DFT results

BaLaF5 in P4/mmm by DFT-HSE06 -> high-frequency dielectric constant 2.49, refractive index 1.58, birefringence 0.019, below-bandgap Fresnel reflectance 0.050, optical polarizability 8.63 Å³ per formula unit
BaSnSiS4 in P21/m by DFT-HSE06 -> high-frequency dielectric constant 5.77, refractive index 2.40, birefringence 0.072, below-bandgap Fresnel reflectance 0.170, optical polarizability 25.6 Å³ per formula unit
PtSnS₄ in P2/m, monoclinic by DFT-HSE06 -> high-frequency dielectric constant 8.62, refractive index 2.94, birefringence 0.830, below-bandgap Fresnel reflectance 0.242, optical polarizability 21.5 Å³ per formula unit
FeV₂O₄ in I4₁/a, tetragonal by r2SCAN+U and HSE06 -> high-frequency dielectric constant 5.01, vibrational part of the static dielectric constant 12.7, refractive index 2.24, birefringence 0.001, below-bandgap Fresnel reflectance 0.146, optical polarizability 10.4 Å³ per formula unit
Na₂MgSn in P6₃/mmc, hexagonal by DFT-r2SCAN -> high-frequency dielectric constant 14.9, vibrational part of the static dielectric constant 5.36, refractive index 3.85, birefringence 0.844, below-bandgap Fresnel reflectance 0.346, optical polarizability 21.6 Å³ per formula unit
triplite lithium copper fluorosulfate by r2SCAN and HSE06 -> high-frequency dielectric constant 2.65, vibrational part of the static dielectric constant 6.35, refractive index 1.63, birefringence 0.148, below-bandgap Fresnel reflectance 0.057, optical polarizability 7.42 Å³ per formula unit
Ba₃Co₂RuO₉ in Cm, monoclinic by r2SCAN+U and HSE06 -> high-frequency dielectric constant 5.53, vibrational part of the static dielectric constant 13.2, refractive index 2.35, birefringence 0.339, below-bandgap Fresnel reflectance 0.163, optical polarizability 28.5 Å³ per formula unit
Pb₂B₂O₅ in P1, triclinic by DFT-r2SCAN -> high-frequency dielectric constant 4.17, vibrational part of the static dielectric constant 9.34, refractive index 2.04, birefringence 0.076, below-bandgap Fresnel reflectance 0.117, optical polarizability 14.9 Å³ per formula unit
MgHg2CdS4 in I-42m by r2SCAN and r2SCAN+rVV10 -> high-frequency dielectric constant 6.24, vibrational part of the static dielectric constant 6.99, refractive index 2.50, birefringence 0.050, below-bandgap Fresnel reflectance 0.183, optical polarizability 29.9 Å³ per formula unit
WMo₂S₆ in P-6m2, hexagonal by DFT-HSE06 -> high-frequency dielectric constant 10.5, refractive index 3.24, birefringence 1.482, below-bandgap Fresnel reflectance 0.279, optical polarizability 30.4 Å³ per formula unit
Bi2Se3 in C2/m by r2SCAN and r2SCAN+rVV10 -> high-frequency dielectric constant 14.5, vibrational part of the static dielectric constant 30.3, refractive index 3.81, birefringence 0.764, below-bandgap Fresnel reflectance 0.341, optical polarizability 28.1 Å³ per formula unit [experiment: Bi2Se3 (R-3m): electronic permittivity = 29 (in the basal plane, 298 K, free-carrier (Drude) part separated, infrared reflectance oscillator fit)]
ScGaMoO6 in P42nm by DFT-r2SCAN -> high-frequency dielectric constant 5.68, vibrational part of the static dielectric constant 36.1, refractive index 2.38, birefringence 0.078, below-bandgap Fresnel reflectance 0.167, optical polarizability 14.4 Å³ per formula unit
MnInZrF7 in Cmcm by r2SCAN+U and HSE06 (remark: has imaginary modes) -> high-frequency dielectric constant 2.64, refractive index 1.62, birefringence 0.023, below-bandgap Fresnel reflectance 0.057, optical polarizability 12.8 Å³ per formula unit, maximum polar LO phonon wavenumber 590 1/cm
MnAlW₂O₈ in Pc, monoclinic by DFT-HSE06 -> high-frequency dielectric constant 5.21, refractive index 2.28, birefringence 0.168, below-bandgap Fresnel reflectance 0.153, optical polarizability 17.9 Å³ per formula unit
Ru2HfSi in Fm-3m by DFT-r2SCAN -> high-frequency dielectric constant 26.5, vibrational part of the static dielectric constant 27.2, refractive index 5.14, birefringence 0.000, below-bandgap Fresnel reflectance 0.455, optical polarizability 12.4 Å³ per formula unit
brannerite-type cadmium metavanadate by DFT-r2SCAN -> high-frequency dielectric constant 5.37, vibrational part of the static dielectric constant 13.9, refractive index 2.32, birefringence 0.329, below-bandgap Fresnel reflectance 0.158, optical polarizability 15.2 Å³ per formula unit
GaNb(PO₄)₂(SO₄) in Cc, monoclinic by DFT-HSE06 -> high-frequency dielectric constant 2.90, refractive index 1.70, birefringence 0.044, below-bandgap Fresnel reflectance 0.068, optical polarizability 21.3 Å³ per formula unit
CoMnCr₂O₆ in R3, rhombohedral by DFT-HSE06 -> high-frequency dielectric constant 6.28, refractive index 2.51, birefringence 0.003, below-bandgap Fresnel reflectance 0.184, optical polarizability 14.8 Å³ per formula unit
La3Cu3Bi4 in I-43d by r2SCAN and r2SCAN+rVV10 -> high-frequency dielectric constant 25.3, vibrational part of the static dielectric constant 5.18, refractive index 5.03, birefringence 0.000, below-bandgap Fresnel reflectance 0.446, optical polarizability 53.5 Å³ per formula unit
wurtz-stannite Li₂CdGeO₄ by DFT-r2SCAN -> high-frequency dielectric constant 3.29, vibrational part of the static dielectric constant 3.91, refractive index 1.81, birefringence 0.075, below-bandgap Fresnel reflectance 0.084, optical polarizability 9.60 Å³ per formula unit
SnP₂S₆ in R3, rhombohedral by r2SCAN and r2SCAN+rVV10 -> high-frequency dielectric constant 6.22, vibrational part of the static dielectric constant 3.76, refractive index 2.49, birefringence 0.478, below-bandgap Fresnel reflectance 0.183, optical polarizability 30.9 Å³ per formula unit [experiment: electronic permittivity = 6.645 (single crystal, in the basal plane, constant term A)]
V₂Se₉ in C2/c, monoclinic by r2SCAN+rVV10 and PBEsol+U -> high-frequency dielectric constant 10.0, vibrational part of the static dielectric constant 3.24, refractive index 3.17, birefringence 0.797, below-bandgap Fresnel reflectance 0.271, optical polarizability 48.5 Å³ per formula unit
Ba₂ScInS₅ in Cmc2₁, orthorhombic by r2SCAN and r2SCAN+rVV10 -> high-frequency dielectric constant 5.54, vibrational part of the static dielectric constant 8.41, refractive index 2.35, birefringence 0.092, below-bandgap Fresnel reflectance 0.163, optical polarizability 33.0 Å³ per formula unit
LaOS in Cmce, orthorhombic by DFT-r2SCAN -> high-frequency dielectric constant 5.32, vibrational part of the static dielectric constant 9.95, refractive index 2.31, birefringence 0.234, below-bandgap Fresnel reflectance 0.156, optical polarizability 8.27 Å³ per formula unit